Calculated properties

* F2O9Pb2Ti4 (space group C2/m, monoclinic): optB88-vdW computed Eg 2.35 eV; vs measured: optical gap = 3.0 eV (at an unstated temperature, by diffuse reflectance spectroscopy)
* Sn3As4 (space group P-43m): PBEsol+D3(BJ) computed Eg 0.35 eV